DFT results

Ca2Al3GaTe8 (space group Pm) was studied in DFT (PBEsol), where its bulk elastic modulus equals 30 GPa.
Within HSE06 hybrid DFT, ScPdAgZn (space group F-43m) is found to have a computed electronic band gap of 0.00 eV.
Li2InGaO4 (space group I-4) (at 6 GPa) was studied in HSE06 hybrid DFT, where its a-axis lattice constant equals 4.419 Å, its unit cell dimension c equals 9.094 Å, its theoretical density equals 4.908 g/cm^3, its mean nearest-neighbour distance equals 1.888 Å, its shortest center-to-vertex distance in the O coordination polyhedron equals 1.841 Å and its maximum distance from O to its first-shell neighbors equals 2.032 Å.
Pt3Cd (space group Pm-3m) was studied in r2SCAN-L, where its computed electronic band gap equals 0.00 eV.
chalcopyrite CuTlTe2 (biaxial ε∥ = -0.5%, (001) plane) was studied in DFT (PBEsol), where its density of states within about 0.2 eV of the Fermi energy equals 0.122 states/eV per atom, its strain energy per atom equals 0.226 meV atom⁻¹ and its avg. in-plane stress (+ = tension) equals -0.254 GPa.
Within PBEsol+D3, Ca2PF (space group Pmmn) (biaxial ε∥ = +1%, (001) plane) is found to have a strain energy per atom of 1.440 meV atom⁻¹ and an avg. in-plane stress (+ = tension) of 1.101 GPa.
MoPtNi2 (space group I4/mmm) was studied in DFT (PBEsol), where its E_form equals -0.16 eV atom⁻¹.
Within rev-vdW-DF2, δ-AuSn (uniaxial strain ε = +0.5% along [0001]) is found to have a density of states within about 0.2 eV of the Fermi energy of 0.341 states/eV per atom, a ⟨vF⟩ of 11.44 10⁵ m/s, a strain energy per atom of 0.254 meV atom⁻¹ and a stress along the uniaxial loading direction (positive for tension) of 0.543 GPa.
MgIr2ZnGa2 (space group P-3m1) was studied in r2SCAN meta-GGA, where its c-axis resistivity scaling figure of merit (ρ0λ) equals 17.74 10⁻¹⁶ Ω m².
ordered Ge0.5Sn0.5S1.5Se0.5 (space group Pm) was studied in r2SCAN+D3(BJ), where its theoretical density equals 4.585 g/cm^3, its mean nearest-neighbour distance equals 2.477 Å, its a-axis lattice constant equals 5.973 Å, its b-axis lattice constant equals 3.578 Å, its unit cell dimension c equals 6.211 Å and its cell angle beta (conventional cell) equals 90.67 degrees.
Within HSE06 hybrid DFT, LaPtGe (space group P6_3/mmc) is found to have a density of states within about 0.2 eV of the Fermi energy of 0.835 states/eV per atom.
Within PET-OMat-S (machine-learned potential), TiIr (space group Cmcm) (remark: without LO-TO splitting) is found to have a highest Γ-point phonon frequency of 291 cm⁻¹.
Within SevenNet-l3i5 (machine-learned potential), PtPd6Au (space group Fm-3m) (remark: without LO-TO splitting) is found to have a highest Γ-point phonon frequency of 185 cm⁻¹.
Within r2SCAN meta-GGA, YSO (space group Cmce) (on the lattice of LaSO) is found to have a mean nearest-neighbour distance of 2.255 Å and an average Y-site bond length (4 nearest neighbors) of 2.357 Å.
Measurements on KAlO2 (Pbca) find a volume of 14.35 Å³/atom (300 K, diffraction). KAlO2 (space group C2) was studied in r2SCAN meta-GGA, where its volume equals 18.8 Å3/atom.
Ag2Cu3Al3 (space group R32) was studied in OFR2 (remark: doubtful: it includes the strain energy of another functional's geometry), where its E_form equals -0.04 eV atom⁻¹.
CsNa2TlCl4 (space group P2/m) was studied in HSE06 hybrid DFT, where its volume equals 30.0 Å3/atom.
Within DFT (PBEsol), ordered In0.6Ga0.4P0.8As0.2 (space group Imm2) (biaxial ε∥ = -1.5%, (001) plane) is found to have a strain energy per atom of 3.465 meV atom⁻¹ and an avg. in-plane stress (+ = tension) of -1.588 GPa.
As measured, unstrained GaTaO4 (P2/c) has a band gap of 4.61 eV (powder, diffuse reflectance). Within TASK, wolframite-type GaTaO4 (space group P2/c) (+2.4% biaxial strain in (001), no Poisson relaxation) is found to have a computed electronic band gap of 4.67 eV.
Fe2Pt3Ni (space group C2/m) was studied in PET-OMat-S (machine-learned potential), where its volume equals 13.1 Å3/atom.
Within HSE06 hybrid DFT, CsCaSbCl6 (space group P312) is found to have a computed smallest direct gap of 4.451 eV.
CaWS4 (space group I4_1/a) was studied in LC-ωPBE+SOC, where its computed electronic band gap equals 6.32 eV.
ordered Zn0.75Cd0.25S0.25Se0.5Te0.25 (space group P1) (uniaxial strain ε = +0.8% along [001]) was studied in r2SCAN meta-GGA, where its a-axis lattice constant equals 5.820 Å, its b-axis lattice constant equals 5.826 Å, its unit cell dimension c equals 7.142 Å, its theoretical density equals 5.253 g/cm^3, its mean nearest-neighbour distance equals 2.447 Å and its shortest center-to-vertex distance in the Zn coordination polyhedron equals 2.356 Å.
When unstrained ZrO2 (P21/c) is measured, the band gap is 5.5 eV. monoclinic ZrO2 (uniaxial strain ε = -2.4% along [010]) was studied in evGW0@r2SCAN, where its computed electronic band gap equals 5.67 eV.